Simulation summary

According to rVV10, C₁₀H₆N₂O₂ [P-1] (remark: doubtful: the cell isn't fully relaxed) has a volume of 10.5 Å³ per atom. As measured, C10H6N2O2 (P-1) has a volume of 11.17 Å³/atom (293 K, diffraction).
At the r2SCAN meta-GGA level, Ba2In2O5 [P21/c] shows a volume of 22.9 Å³ per atom. As measured, Ba2In2O5 (Ima2) has a volume of 16.97 Å³/atom (diffraction).
According to PET-OMat-S (machine-learned potential), Mn₆FeAlO₂ [Fm-3m] has a volume of 16.3 Å³ per atom.
According to N12, Pd6TlSb [P4/mmm] has a volume of 16.1 Å³ per atom.
According to r2SCAN meta-GGA, MgHg2Be2Te5 [R3m] has a volume of 29.9 Å³ per atom.
At the EAM (force field) level, TaCo₂ [Fd-3m] (at 3 GPa) shows a volume of 12.8 Å³ per atom. In the lab, TaCo2 (Fd-3m) at ambient pressure shows a volume of 12.59 Å³/atom (diffraction).
According to HSE06 hybrid DFT, VSe [P6₃/mmc] (-1% biaxial strain in the (0001) plane) (remark: not the ground state) has a volume of 19.2 Å³ per atom. When unstrained VSe (P63/mmc) is measured, the volume is 16.59 Å³/atom (diffraction).
At the r2SCAN-L level, Mg₆WO₈ [Fm-3m] shows a volume of 10.1 Å³ per atom.
At the r2SCAN+D3(BJ) level, C₁₀H₆Se₂ [P-1] (at 0.5 GPa) shows a volume of 11.2 Å³ per atom. Experimentally, C10H6Se2 (P-1) at ambient pressure has a volume of 12.25 Å³/atom (298 K, diffraction).
At the r2SCAN meta-GGA level, BaRu₂Sb₂ [I4/mmm] shows a volume of 24.6 Å³ per atom.
According to CHGNet 0.3.0 (machine-learned potential), Pb₄S₃Te [C2/m] (+0.75% uniaxial strain along [100]) has a volume of 29.3 Å³ per atom.
At the HSE06 hybrid DFT level, Na₂IrF₆ [P-31m] (-0.5% biaxial strain in the (0001) plane) shows a volume of 13.5 Å³ per atom.
At the PET-OMat-S (machine-learned potential) level, FeCoSi [P3m1] (+2% biaxial strain in the (11-20) plane) shows a volume of 11.2 Å³ per atom.
According to DFT (PBEsol), Ag₂Cr₂SnS₆ [C2/c] has a volume of 21.5 Å³ per atom.
At the r2SCAN meta-GGA level, Ti₈Ge [I4/mmm] shows a volume of 16.8 Å³ per atom.
At the DFT (PBEsol) level, full-Heusler Co₂MnGa shows a volume of 11.2 Å³ per atom.